crystal & space group & system & method & result & lab value \\
\hline
Sr8RuPt3 & Pm-3m & - & TM & density of states within about 0.4 eV of the Fermi energy 0.738 states/eV per atom & - \\
6H-silicon carbide & - & at 7.5 GPa & GFN1-xTB (tight binding) & atomic volume 10.9 A^3/atom & SiC (6-layer polytype, P63mc) at ambient pressure: volume = 10.36 Å³/atom (diffraction) \\
GaTlSSe & C2/m & - & rVV10 & E_form -0.33 eV/atom & - \\
GaCd2LiTe4 & I-42m & at 1.5 GPa & HSE & calculated energy band gap 2.22 eV & - \\